Calculated properties

| Compound | Space group | System | measured | Functional | Remark | Result |
|---|---|---|---|---|---|---|
| AgMgF₄ | No. 140 | - | - | HSE06 | - | electronic DOS in a window of about ±0.4 eV centered on the Fermi energy 0.386 states/eV per atom |
| ordered GaTa₀.₅Nb₀.₅O₄ | No. 3 | - | - | r²SCAN+D3(BJ) | doubtful | me* 1.19 mₑ |
| NaLaO₂ | No. 166 | - | - | HSE06 | - | calculated Eg^dir 3.454 eV |
| Ba4CaSe5 | I4/mmm | on the lattice of Ba4CaTe5 | - | HSE06 | - | calculated bandgap 2.95 eV |
| NiCo₄ | No. 87 | - | - | r²SCAN | - | density 9.136 g cm⁻³; nearest-neighbor distance averaged over all atoms 2.459 Å; unit cell dimension a 5.511 Å; c-axis length 3.523 Å; average distance from Co to its 12 nearest neighbors 2.474 Å |
| LiNa₂Sb | No. 194 | - | - | PBEsol | - | K0 24 GPa |
| ordered Zr₂BTe₀.₅Se₀.₅ | No. 187 | - | - | PBEsol | - | lowest optical phonon frequency at Γ (imaginary shown as negative) 96.86 cm^-1; ρph(300 K) in the ab plane 32.58 micro-ohm cm; c-axis electron-phonon resistivity at 300 K 78.42 micro-ohm cm; total EPC strength λ 0.492; electron mean free path at 300 K 4.108 nm |
| Mg3NSb | Pm-3m | at 6 GPa | - | PBEsol | - | lowest optical phonon frequency at Γ (imaginary shown as negative) 173.4 cm^-1; κl,avg (300 K) 11.11 W/(m·K); κl,avg (300 K, no isotope scattering) 11.50 W/(m·K) |
| TeAsBr | P3m1 | - | - | LDA | doubtful | total (electronic + ionic) dielectric constant 37.5 |
| NiAs-type magnesium selenide | - | - | - | r²SCAN | - | mean atomic volume 20.5 A^3/atom |
| Ru₃NiNb₈ | No. 12 | - | - | SevenNet-0 (machine-learned potential) | doubtful: it relaxed to a cell whose proportions differ from the given one's by over 8% | G_Hill 11.98 GPa; E_VRH 35.24 GPa; highest phonon frequency at q = 0 for the cell used in the calculation 199.0 cm^-1; Poisson's ratio (Voigt–Reuss–Hill average) 0.471; aggregate compressional wave velocity VP 4.871 km s⁻¹; polycrystalline transverse sound velocity 1.147 km s⁻¹ |
| NiIrBa₂O₆ | No. 225 | +3% biaxial strain in the (001) plane, other dimensions held | - | PBEsol | doubtful: two programs disagree under PBEsol | total magnetic moment per atom 0.48 μB/atom |
| L12 Pt₃Mn | No. 221 | - | saturation moment per atom = 1.01 μB | HSE06 | - | total magnetic moment per atom 1.28 μB/atom |
| antiperovskite tetramanganese nitride | - | at 6 GPa | Mn4N (Pm-3m) at ambient pressure: volume = 11.57 Å³/atom (diffraction) | HSE03 | - | mean atomic volume 13.0 A^3/atom |
| PtCo₂Ti | No. 123 | -1.5% biaxial strain in the (001) plane | - | r²SCAN | doubtful | total magnetic moment per atom 0.46 μB/atom |
| Cs₂TeN₂ | No. 166 | - | - | r²SCAN | - | unit cell dimension a 6.318 Å; c-axis length 15.73 Å; density 3.862 g cm⁻³; nearest-neighbor distance averaged over all atoms 2.576 Å |